At the DD-RSH-CAM with spin-orbit coupling level, chalcopyrite CuInS2 (I-42d) (on the r2SCAN structure) shows a theoretical band-gap energy of 1.63 eV. Experiment gives it a band gap of 1.5 eV (optical absorption and thermoreflectance).

According to PBE, GdScS₃ (gadolinium scandium sulfide) (Pnma, #62) has a μ_spin(Gd) of 6.89 Bohr magnetons.

According to revPBE+D3, rock-salt OSr (Fm3̄m, #225) has a c33 of 176 GPa, a c44 of 52.7 GPa and a c66 of 52.7 GPa. Experiment gives it a C44 of 56 GPa (NaCl type, single crystal, 298 K).

According to BLYP, CdEuGeS₄ (Ama2, #40) has a theoretical Eg (direct) of 0.22 eV. Experiment gives CdEuGeS4 (Ama2) a band gap of 2.5 eV.

According to PBE, tetragonal Mn2B (I4/mcm) has a lattice constant a of 5.064 angstrom and a lattice parameter c of 4.151 angstrom. In experiments on Mn2B (I4/mcm), a = 5.148, c = 4.208 Å (CuAl2 type, X-ray diffraction).

According to PBE+D3, gamma-InSe (R3m) has a volume of 29.3 Å³/atom.

According to rev-vdW-DF2, chalcopyrite CdP₂Si has a compression modulus of 78 GPa. Experiment gives CdP2Si (I-42d) a bulk modulus of 97 GPa (chalcopyrite).

At the optB88-vdW level, layered CoLiO₂ (R3̄m, #166) (remark: without LO-TO splitting) shows an ω_max(Γ) of 577 cm^-1. In experiments on CoLiO2 (R-3m), the highest zone-centre phonon is 594 cm⁻¹ (powder, Raman mapping).

At the PBEsol level, pyrite FeS₂ shows a volume of 12.6 Å³/atom. In the lab, FeS2 (Pa-3) shows a volume of 13.24 Å³/atom (diffraction).

According to AM05, orthorhombic SiS2 (Ibam) (remark: it relaxed far from the starting structure) has a volume of 73.2 Å³/atom. In experiments on it, the volume is 24.65 Å³/atom (diffraction).

At the HSE06+D3 level, CaNO₂Ta (Pmc2₁, #26) shows a lattice constant a of 7.723 angstrom, a lattice constant b of 5.504 angstrom and a lattice parameter c of 5.609 angstrom.

According to HSEsol, CaCuO₇P₂ (P2₁/c, #14) has a μ_spin(Cu) of 0.78 Bohr magnetons.

According to revPBE, NiSO4·H2O (C2/c) has an isotropic modulus of rigidity of 30.6 GPa, an aggregate Young's modulus of 76.8 GPa, a Poisson's ratio (polycrystalline average) of 0.257, a c11 of 123 GPa, a c12 of 53.5 GPa and a c13 of 27.2 GPa.

At the revTPSS level, AlB2-type B₂Tb shows a lattice constant a of 3.281 angstrom and a lattice parameter c of 3.873 angstrom. Experimentally, B2Tb (P6/mmm) has a = 3.28, c = 3.86 Å (hexagonal).

At the HSE06 level, AgBiP₂Se₆ (R3̄, #148) shows an E_form of -0.25 eV/atom.

At the r²SCAN level, monoclinic GeP (C2/m) shows a lattice constant a of 16.347 angstrom, a lattice constant b of 3.632 angstrom, a lattice parameter c of 9.615 angstrom and an interaxial angle β of 106.75 °. Experimentally, it has a = 15.195, b = 3.634, c = 9.194 Å (single crystal, single-crystal X-ray diffraction, on the paper's own axes).

At the r²SCANh level, cubic O₂Zr (remark: without LO-TO splitting) shows an ω_max(Γ) of 583 cm^-1. When O2Zr (monoclinic, P21/c) is measured, the highest zone-centre phonon is 757 cm⁻¹ (highest Raman-active mode, Raman spectroscopy).

According to r²SCAN+D4, wulfenite (PbMoO4) (I41/a) (remark: the highest of several in any direction) has a zone-center LO phonon frequency of 896 cm^-1.

At the LDA level, V2GeC (P63/mmc) shows a c33 of 321 GPa, a c44 of 172 GPa and a c66 of 93.5 GPa.

According to HSE06, cubic F₃KZn (remark: of the electrons alone, at long wavelengths) has a refractive index n of 1.48 and a birefringence of 0.000. Experiment gives it a refractive index of 1.53 (at 589 nm).

At the HSE06+D3 level, A15 Nb₃Sn shows a volume of 17.6 Å³/atom. In experiments on it, the volume is 18.64 Å³/atom (diffraction).

At the B3LYP level, gamma-AlLiO₂ shows a theoretical band-gap energy of 6.91 eV.

At the r²SCANh level, spinel Cr₂FeS₄ shows an E_form of -1.04 eV/atom. Experimentally, it has a formation enthalpy of -0.8392 eV/atom (daubreelite, 298.15 K).

At the r²SCAN0 level, hexagonal GaInO₃ (P6₃/mmc, #194) shows a volume of 11.2 Å³/atom. In the lab, it shows a volume of 11.42 Å³/atom (diffraction).